First-principles data

AgAuS₂ (space group P4₂/mmc, no. 131) by HSE06 → atomic volume 22.2 Å3/atom
NaYPb (space group F-43m) by HSE06 → calculated minimum direct band gap 1.09 eV
LiNdS2 (space group Pm) by HSE06 (remark: 4f levels left out) → calculated minimum direct band gap 0.92 eV
magnesium chromate(VI) (MgCrO₄) (space group Cmcm, no. 63) by r2SCAN+U → enthalpy of formation -2.21 eV atom⁻¹ [lab value: MgCrO4 (phase not stated): formation enthalpy -318.3 kcal/mol]
NaCuPt₂O₆ (space group Cmmm, no. 65) by r2SCAN → calculated electronic band gap 0.00 eV
Co₉P (space group P4/m, no. 83) by PBE → largest atomic magnetic moment 1.67 Bohr magnetons, volume magnetization μ_0M 1.43 T, magnitude of the spin polarization at the Fermi level 63 %, energy advantage of parallel spin alignment over the best alternative arrangement 79 meV per magnetic atom
ordered AlAs₀.₂₅P₀.₇₅ (space group Pm, no. 6) by HSEsol → atomic volume 20.8 Å3/atom
Tl₂AgCuS₂ (space group P2/m, no. 10) by optB86b-vdW → calculated electronic band gap 0.29 eV
KCr₃O₈ (space group C2/m, no. 12) by HSE06 → band gap narrowing due to parallel spin alignment (HSE06) 0.33 eV, FM-state bandgap (HSE06) 2.80 eV
YNi₂Al₃ (space group Cmcm, no. 63) by r2SCAN → crystallographic density D_x 4.99 g cm⁻³, energy above the convex hull of competing phases 45 meV per atom, E_coh per atom 4.67 eV atom⁻¹, density of states at the Fermi energy 0.42 per eV per atom
K₂SnBi (space group Pbcm, no. 57) by r2SCAN → enthalpy of formation -0.45 eV atom⁻¹
AgBaYTe₃ (space group Cmcm, no. 63) by r2SCAN → rigidity modulus 18 GPa, modulus of elasticity 47 GPa
BaRuO₂N (space group Cmcm, no. 63) by r2SCAN+rVV10 → calculated electronic band gap 0.00 eV
MgPtAu₂O₄ (space group P2/m, no. 10) by r2SCAN → magnetization M 0.00 μB per atom
CsLa2Br4Cl (space group I4/mcm) by r2SCAN+rVV10 → magnetization M 0.00 μB per atom
Rb2NiFeCl6 (space group P4/mmm) by r2SCAN+U+rVV10 → atomic volume 23.4 Å3/atom
LaBiTe₃ (space group R3m, no. 160) by HSE06 → calculated minimum direct band gap 1.28 eV
ThNi₈BeSi₄ (space group Cc, no. 9) by r2SCAN → atomic volume 12.1 Å3/atom
CsRbAu₂Cl₆ (space group I4̄m2, no. 119) by r2SCAN+rVV10 → crystallographic density D_x 4.80 g cm⁻³, energy above the convex hull of competing phases 1 meV per atom, E_coh per atom 3.00 eV atom⁻¹
α-quartz silicon dioxide by diffusion Monte Carlo on cohesion (with LDA's fixed nodes) → diffusion Monte Carlo cohesive energy 6.54 eV atom⁻¹ [lab value: cohesive energy 1857 kJ/mol (α-quartz, 298 K, atomisation enthalpy at 25 °C)]
CaMn₃B₈O₁₆ (space group P1, no. 1), double counting: following, kelvin: 600 by PBEsol+DMFT at 600 K, paramagnetic → calculated energy gap of the paramagnetic state from dynamical mean-field theory 6.2 eV, maximum persistent local magnetic moment along one axis in the paramagnetic state (DMFT) 4.9 Bohr magnetons, maximum instantaneous local moment along a single axis (DMFT) 4.89 Bohr magnetons
Fe₂CoIr (space group Fm3̄m, no. 225) by PBE → magnetization M 2.15 μB per atom
Ti3Te (space group I4/mcm) by r2SCAN → crystallographic density D_x 6.23 g cm⁻³, E_coh per atom 4.45 eV atom⁻¹, density of states at the Fermi energy 0.739 per eV per atom
B₂O₂NH (space group Cc, no. 9) by HSE06 → calculated minimum direct band gap 8.26 eV, crystallographic density D_x 3.09 g cm⁻³
K₄(CO₃)(O₂) (space group P2₁, no. 4) by PBEsol → enthalpy of formation -1.52 eV atom⁻¹
Zn₄MnO₂N₃ (space group P1, no. 1) by r2SCAN+rVV10 → enthalpy of formation -0.77 eV atom⁻¹
LaWN3 (space group Pna21), gap: G0W0, wavelength: 589, thickness: 500 by G0W0@r2SCAN → calculated G₀W₀ quasiparticle gap to which the spectrum is aligned 1.40 eV [lab value: LaWN3 (R3c): band gap 1.2 eV (powder)]
Mn3Si (space group P63/mmc) by PBE → largest atomic magnetic moment 1.70 Bohr magnetons, volume magnetization μ_0M 0.00 T, magnitude of the spin polarization at the Fermi level 0.0 %, energy advantage of parallel spin alignment over the best alternative arrangement -71 meV per magnetic atom [lab value: Mn3Si (Fm-3m): ordered moment 1.72 μB (single crystal, for Mn, single-crystal neutron diffraction)]
UO2(OH)2 (space group Aea2) by r2SCAN+rVV10 → crystallographic density D_x 6.00 g cm⁻³, energy above the convex hull of competing phases 62 meV per atom, E_coh per atom 5.41 eV atom⁻¹ [lab value: UO2(OH)2 (β, Pbca): density 5.73 g/cm³]
Be2AuCrO4 (space group R-3m) by r2SCAN+U → atomic volume 9.3 Å3/atom
KNaPtH4 (space group Pmmm) by HSE06 → magnetization M 0.00 μB per atom
Re2MnB3 (space group Cmcm) by PBE → rigidity modulus 145 GPa, modulus of elasticity 378 GPa